Calculated properties

- B<sub>7</sub>InN<sub>8</sub> (space group Cmm2, orthorhombic), at 2 GPa: GFN1-xTB (tight binding) electron effective mass 1.17 m_e
- Mg<sub>2</sub>O<sub>3</sub>Zn (space group P3m1, trigonal), (0001) biaxial strain, ε = -0.8%: PET-OMat-S (machine-learned potential) volume 12.2 Å³/atom
- ScNbSn4 (space group F222): PET-OMAD-S (machine-learned potential) lowest optical phonon at the zone centre (negative if imaginary) 49.85 cm⁻¹
- PtMn (space group P4/mmm), at 10 GPa, started as Cmmm: DFT-PBE calculated band gap 0.00 eV [expt.: PtMn (P4/mmm) at ambient pressure: band gap = 0 eV (metallic, no gap)]
- O<sub>6</sub>ScY<sub>3</sub> (space group R3, rhombohedral): DFT-PBEsol lattice constant a 5.646 Å, lattice constant c 14.69 Å, density 5.009 g/cm³, mean distance to the nearest neighbour 2.157 Å
- O<sub>4</sub>Y<sub>2</sub>Zn (space group R3m, rhombohedral), (11-20) biaxial strain, ε = -1.5%: PET-OMat-S (machine-learned potential) volume 14.5 Å³/atom
- Al<sub>2</sub>F<sub>8</sub>KTl (space group Cmmm, orthorhombic): DFT-PBEsol electron effective mass 0.74 m_e
- O<sub>2</sub>PbSTi (space group P4mm, tetragonal), at 20 GPa: DFT-PBE change in volume -18.26 %
- Cd<sub>2</sub>SeTe<sub>2</sub>Zn (space group P3m1, trigonal), +1.5% (0001) biaxial strain, out-of-plane dimension fixed: DFT-PBE electron effective mass 0.05 m_e
- S<sub>4</sub>SnV (space group P3m1, trigonal): PET-OMat-S+D3(BJ) (machine-learned potential) shear modulus (Hill average) 19.57 GPa, Young's modulus (Hill average) 49.78 GPa, elastic constant C11 115.8 GPa, elastic constant C12 31.16 GPa, elastic constant C13 11.79 GPa, elastic constant C33 38.60 GPa
- tetragonal LaC2 (space group I4/mmm), +1.6% uniaxial strain along [001]: WC (remark: without LO-TO splitting) highest zone-center phonon 1616 cm-1
- MnPtNi6 (space group P4/mmm): MACE-MPA-0 (machine-learned potential) bulk modulus 196 GPa